DFT results

- InAs, +2% uniaxial strain parallel to [001]: PBE+D3 volume per atom 28.9 Å³/atom [measured: unstrained InAs (F-43m): volume = 27.79 Å³/atom (diffraction)]
- ordered WS0.5Se1.5 (P2_1/m): r2SCAN+rVV10 calculated bandgap 1.08 eV
- ordered Si0.5Ge0.5C7 (Imm2), (001) biaxial strain, ε = +3%: PET-OMAD-S (machine-learned potential) energy relative to the unstrained structure 27.61 meV/atom, average in-plane normal stress (+ tensile, − compressive) 20.20 GPa
- TiCrO4 (Pmn21), +0.75% shear strain between [010] and [001]: GGA-PBEsol magnetic moment 0.33 Bohr magnetons per atom